{"compound": "rhombohedral yttrium chromite (YCrO₃)", "space_group": "R3̄c", "method": "HSE06 hybrid DFT", "remark": "not the ground state", "cell volume per atom [Å^3/atom]": 11}
{"compound": "orthorhombic ZrTiW intermetallic", "space_group": "Imma", "method": "PET-OMat-S (machine-learned potential)", "cell volume per atom [Å^3/atom]": 19}
{"compound": "rhombohedral Ti₃Mo₂ intermetallic", "space_group": "R3̄m", "system": "(0001) in-plane biaxial strain of +2%", "method": "HISS", "cell volume per atom [Å^3/atom]": 17}
{"compound": "monoclinic potassium scandium indium oxide K₂ScInO₄", "space_group": "P2/m", "method": "r2SCAN meta-GGA", "cell volume per atom [Å^3/atom]": 14}
{"compound": "hexagonal barium zinc silicide BaZnSi", "space_group": "P6̄m2", "method": "SG4", "cell volume per atom [Å^3/atom]": 26, "observed": "BaZnSi (P63/mmc): volume 26.90 Å³/atom (diffraction)"}
{"compound": "MgTe", "space_group": "R3m", "system": "+0.5% biaxial strain in the (0001) plane", "method": "mBEEF", "cell volume per atom [Å^3/atom]": 34, "observed": "unstrained MgTe (P63mc): volume 33.00 Å³/atom (diffraction)"}
{"compound": "trigonal cesium lanthanum lead fluoride CsLaPbF₆", "space_group": "P3", "method": "r²SCAN+rVV10", "cell volume per atom [Å^3/atom]": 17}
{"compound": "Ti2N", "space_group": "Pmmn", "method": "PET-OMat-S (machine-learned potential)", "cell volume per atom [Å^3/atom]": 13, "observed": "Ti2N (I41/amd): volume 12.58 Å³/atom (diffraction)"}
{"compound": "tetragonal copper cadmium gallium telluride CuCd₂GaTe₄", "space_group": "I4̄2m", "method": "optB88-vdW", "cell volume per atom [Å^3/atom]": 32}
{"compound": "tetragonal ordered Sr₀.₅Ca₀.₅O", "space_group": "P4/mmm", "method": "r2SCAN meta-GGA", "cell volume per atom [Å^3/atom]": 16}
{"compound": "TiPtZn", "space_group": "Cmcm", "method": "HSE03", "cell volume per atom [Å^3/atom]": 15}
{"compound": "Pd2P4S5O7", "space_group": "P1", "method": "vdW-DF2", "cell volume per atom [Å^3/atom]": 18}
{"compound": "rhombohedral lithium lanthanum telluride LiLaTe₂", "space_group": "R3̄m", "method": "HSE06 hybrid DFT", "cell volume per atom [Å^3/atom]": 32}
{"compound": "cubic lanthanum gold germanide La₂AuGe", "space_group": "Fm3̄m", "method": "HISS+SOC", "cell volume per atom [Å^3/atom]": 27}
{"compound": "tetragonal CsNaLiTaS₄", "space_group": "I4̄", "method": "HSE06 hybrid DFT", "cell volume per atom [Å^3/atom]": 28}
{"compound": "tetragonal Hf₂ZrRh intermetallic", "space_group": "P4/mmm", "method": "r²SCAN-L", "cell volume per atom [Å^3/atom]": 20}
{"compound": "monoclinic ScBi₃Se₄Cl₄", "space_group": "Cm", "method": "r²SCAN+D3(BJ)-ATM", "cell volume per atom [Å^3/atom]": 29}
{"compound": "rhombohedral strontium lanthanum tin oxide SrLa₂SnO₆", "space_group": "R3", "system": "at 4 GPa", "method": "WC", "cell volume per atom [Å^3/atom]": 15}
{"compound": "cubic Au₃Cu intermetallic", "space_group": "Pm3̄m", "method": "mBEEF", "cell volume per atom [Å^3/atom]": 16, "observed": "volume 17.07 Å³/atom (diffraction)"}
{"compound": "BaAgS2", "space_group": "P4/mmm", "method": "HSE06 hybrid DFT", "cell volume per atom [Å^3/atom]": 26}
{"compound": "Mg2Cd2STe3", "space_group": "Cm", "system": "at 1 GPa", "method": "HSE06 hybrid DFT", "cell volume per atom [Å^3/atom]": 31}
{"compound": "VPd2Pt", "space_group": "P4/mmm", "system": "-1.6% biaxial strain in the (100) plane", "method": "HISS", "remark": "doubtful: the cells may be in different spin or electronic states, so their differences needn't come from the stated change", "cell volume per atom [Å^3/atom]": 15}
{"compound": "monoclinic potassium thorium copper sulfide K₂ThCu₂S₄", "space_group": "C2/m", "system": "at 6 GPa", "method": "N12", "cell volume per atom [Å^3/atom]": 20}
{"compound": "SrLaAg2Pb2", "space_group": "P-3m1", "method": "GGA-PBEsol", "cell volume per atom [Å^3/atom]": 28}
{"compound": "FeNi5", "space_group": "P-6m2", "method": "DFT-LDA", "cell volume per atom [Å^3/atom]": 10}
{"compound": "MoN2", "space_group": "P-6m2", "system": "-1% biaxial strain in the (0001) plane", "method": "r2SCAN meta-GGA", "cell volume per atom [Å^3/atom]": 9}
{"compound": "hexagonal titanium cobalt silicide TiCoSi", "space_group": "P6̄2m", "method": "GGA-PBEsol", "cell volume per atom [Å^3/atom]": 13}
{"compound": "Ta2Nb3W", "space_group": "R-3m", "method": "mBEEF", "cell volume per atom [Å^3/atom]": 18}
{"compound": "Na3Sr3AsSb2", "space_group": "P-62m", "system": "at 1.5 GPa", "method": "GGA-PBEsol", "cell volume per atom [Å^3/atom]": 28}
{"compound": "Po3SeS5", "space_group": "P1", "method": "r²SCAN+D3(BJ)", "cell volume per atom [Å^3/atom]": 27}
{"compound": "monoclinic Na₂PbGeSe₄", "space_group": "Cm", "system": "(010) in-plane biaxial strain of +2.25%", "method": "SevenNet-l3i5 (machine-learned potential)", "cell volume per atom [Å^3/atom]": 27}
{"compound": "hexagonal LaCd₂ intermetallic", "space_group": "P6/mmm", "method": "r2SCAN meta-GGA", "cell volume per atom [Å^3/atom]": 27}